Computed values

WSeS (P-3m1) by r2SCAN+rVV10 -> average linear thermal expansion coefficient at 100 K 4.7 ppm/°C, average linear thermal expansion coefficient at 200 K 6.6 ppm/°C, average linear thermal expansion coefficient at 300 K 7.2 ppm/°C, average linear thermal expansion coefficient at 400 K 7.5 ppm/°C, average linear thermal expansion coefficient at 500 K 7.6 ppm/°C, average linear thermal expansion coefficient at 700 K 7.8 ppm/°C
Ba2LaNbO6 (#12) by DFT (r2SCAN) -> ε(0) 48 [measured: static permittivity = 45 (Hakki-Coleman resonator)]
NdSe2 (#14), at 600 K by r2SCAN+rVV10 -> lattice thermal conductivity κL in the a direction 1.3 W/m-K, κL along b 1.4 W/m-K, LTC along the c-axis 1.2 W/m-K
Mg2ZnTeO6 (#146), n-type conduction by HSE06 with spin–orbit coupling -> thermopower at 600 K for a doping level of 1e+18 cm⁻³ -459 μV K⁻¹, thermopower at 600 K for a doping level of 1e+19 cm⁻³ -265 μV K⁻¹, thermopower at 600 K for a doping level of 1e+20 cm⁻³ -101 μV K⁻¹
Ti5B6 (Cmmm) by DFT (r2SCAN) -> average linear thermal expansion coefficient at 100 K 1.4 ppm/°C, average linear thermal expansion coefficient at 200 K 4.1 ppm/°C, average linear thermal expansion coefficient at 300 K 5.8 ppm/°C, average linear thermal expansion coefficient at 400 K 6.8 ppm/°C, average linear thermal expansion coefficient at 500 K 7.3 ppm/°C, average linear thermal expansion coefficient at 700 K 7.9 ppm/°C
YCrS3 (#62), at 600 K by DFT (r2SCAN) -> lattice thermal conductivity κL in the a direction 1.8 W/m-K, κL along b 1.4 W/m-K, LTC along the c-axis 1.3 W/m-K
Ba2AgSb (#225), at 300 K by r2SCAN+rVV10 -> κL 1.1 W/m-K, phonon thermal conductivity of the isotopically pure crystal 1.1 W/m-K, lattice thermal conductivity κL for 100 nm grains 0.98 W/m-K, lattice thermal diffusivity (D_lat) 0.98 mm²/s, CV 1.16 MJ/(m³ K), heat-capacity-weighted phonon–phonon linewidth in per cent of frequency 3.3
LiCuO2 (#12) by DFT (r2SCAN) -> first moment of the normalized lithium partial phonon density of states 320 cm-1, first moment of the normalized copper partial phonon density of states 283 cm-1, first moment of the normalized oxygen partial phonon density of states 445 cm-1